DFT results

PBEsol predicts that Ga2 O6 Sr3 [I4/mmm] has an atomic volume of 13.5 Å³ per atom.
r2SCAN gives Cd1 Cu2 Mg2 [I4/mmm] (remark: without LO-TO splitting) a maximum zone-center phonon frequency (no LO-TO splitting) of 349 cm-1.
r2SCAN predicts that Al3 Cu1 Ir1 [I4mm] has a mean density of states in a window of roughly ±0.2 eV centred on E$_{F}$ of 0.296 states/eV per atom.
PET-OMat-S (machine-learned potential) predicts that Mo2 Rh1 V1 [P4/mmm] has an atomic volume of 14.7 Å³ per atom.
SOGGA gives As1 Ba1 Cu2 P1 [I4mm] a formation energy from the elements of -0.56 eV per atom.
PBEsol predicts that LiCuS [P63/mmc] (remark: without LO-TO splitting) has a maximum zone-center phonon frequency (no LO-TO splitting) of 366 cm-1.
PBEsol gives chalcopyrite CuBS$_{2}$ (remark: without LO-TO splitting) a maximum zone-center phonon frequency (no LO-TO splitting) of 658 cm-1.
SG4 gives Li2 Rb1 Sb2 Sc1 [P$\bar{3}$m1] a formation energy from the elements of -0.65 eV per atom.
r2SCAN+rVV10 predicts that orthorhombic NiGe [Pnma] (+1.5% uniaxial strain along [010]) (remark: doubtful) has a strain energy of 0.787 meV atom⁻¹.
PBEsol predicts that Ag1 Cd1 Cu1 Se2 Si1 Te2 [P1] has a bulk modulus B of 56 GPa.
PBEsol gives As2 Cd2 Cs1 K1 [P4mm] (remark: without LO-TO splitting) a maximum zone-center phonon frequency (no LO-TO splitting) of 173 cm-1.
r2SCAN predicts that As1 P1 Rh3 [I2$_{1}$2$_{1}$2$_{1}$] (+0.8% biaxial strain in the (100) plane) has a longest P–neighbour distance in the first coordination sphere of 2.517 Å and a strain perpendicular to the (100) plane of -0.855 %.
r2SCAN+D3(BJ) predicts that I1 N1 Sn1 [P4/nmm] (on the lattice of CeNI) has a lowest ω$_{opt}$(Γ) (< 0 if imaginary) of -71.25 cm-1.
In experiments on CoPt (P4/mmm), the ordered moment is 1.7 μB (for Co, on a powder). LDA predicts that L10 CoPt [P4/mmm] has a mean density of states in a window of roughly ±0.4 eV centred on E$_{F}$ of 1.278 states/eV per atom, a degree of spin polarisation around E$_{F}$ of -53.04 % and a maximum spin magnetic moment on a single atom of 1.804 Bohr magnetons.
HSE06 predicts that Cu1 Li1 Mg1 Sn1 [F$\bar{4}$3m] has a calculated energy band gap of 0.00 eV.
HSE06+D3(BJ) predicts that Mo1 Nb2 S5 Se1 [Cm] (remark: doubtful) has a calculated lowest direct bandgap of 0.401 eV.
PET-OMat-S (machine-learned potential) gives Ge1 La1 Ni1 [P$\bar{6}$m2] an isotropic shear modulus μ (Hill approximation) of 20.67 GPa, a polycrystalline Young's modulus (Hill) of 57.19 GPa, a C$_{11}$ of 119.6 GPa, a C$_{12}$ of 88.80 GPa, a C$_{13}$ of 61.20 GPa and a C$_{33}$ of 93.45 GPa.
rMGGAC predicts that K5Li3O4 [P-43m] (remark: doubtful) has a hole eff. mass (directional harmonic avg.) of 8.945 m₀.
PET-OMat-S (machine-learned potential) gives ordered Y$_{2}$In$_{0.5}$Al$_{0.5}$ [P$\bar{6}$m2] an atomic volume of 27.5 Å³ per atom.
PBEsol gives Al1 B3 P4 [Cm] (-0.8% biaxial strain in the (010) plane) an atomic volume of 13.4 Å³ per atom.
HSE06 gives CaCO3 [R32] a calculated energy band gap of 6.98 eV.
r2SCAN predicts that In1 O4 P1 [I4$_{1}$/amd] has a Debye temperature from elastic wave velocities of 539.3 K.
LAK gives Be1 Mg1 Se4 Zn2 [R3m] an electron effective mass of 0.19 m₀.
r2SCAN predicts that Al2 In3 P4 Sb1 [R3m] (+1.5% biaxial strain in the (0001) plane) has a lowest ω$_{opt}$(Γ) (< 0 if imaginary) of 33.45 cm-1.